1. Ga₂MnSe₄ (#82): HSE calculated least direct gap 2.76 eV, calculated band gap with spin-orbit coupling 2.70 eV [expt.: band gap = 2.5 eV (single crystal, 298 K, optical absorption edge), optical gap = 2.5 eV (at 298 K, from a Tauc plot of absorption, on a single crystal)]
2. Ag2S5 (C2): HSE calculated least direct gap 2.17 eV, calculated band gap with spin-orbit coupling 1.51 eV
3. AgLi₄I₅ (#33): HSE calculated least direct gap 4.61 eV
4. Si₃Te₂O₁₂ (#148): HSE calculated least direct gap 4.97 eV, calculated band gap with spin-orbit coupling 4.98 eV, density 3.89 g/cm³, energy above competing phases 32 meV/atom
5. ilmenite-type ZnTiO3 (R-3): PBE0 calculated least direct gap 5.64 eV, density 5.20 g/cm³ [expt.: band gap = 3.06 eV, density = 5.16 g/cm³]
6. 2H-TaSe2 (P63/mmc): r²SCAN+rVV10 calculated least direct gap 0.27 eV
7. ordered In₀.₂₅Ga₀.₇₅Te (#6): HSE calculated least direct gap 1.65 eV, calculated band gap with spin-orbit coupling 1.55 eV
8. ZnHgMg₂S₄ (#121): HSE calculated least direct gap 2.80 eV, calculated band gap with spin-orbit coupling 2.78 eV
9. MnLiKAs₂O₆ (#4): r²SCAN+U calculated least direct gap 3.66 eV, calculated band gap with spin-orbit coupling 3.61 eV
10. BaH₂S₄ (#4): rev-vdW-DF2 calculated least direct gap 1.71 eV
11. AlGdCaO₄ (#63): HSE calculated least direct gap 4.93 eV [expt.: AlGdCaO4 (I4/mmm): band gap = 4.5 eV (single crystal)]
12. La₂AsN (#11): r²SCAN calculated least direct gap 0.53 eV
13. GaHgLiF₆ (#163): HSE calculated least direct gap 4.77 eV, calculated band gap with spin-orbit coupling 4.65 eV
14. half-Heusler SnAuSc (#216): GGA-PBEsol calculated least direct gap 1.36 eV
15. Bi₂PbS₄ (#166): r²SCAN+rVV10 calculated least direct gap 1.06 eV
16. TeSO5 (P212121): HSE calculated least direct gap 4.98 eV, calculated band gap with spin-orbit coupling 4.50 eV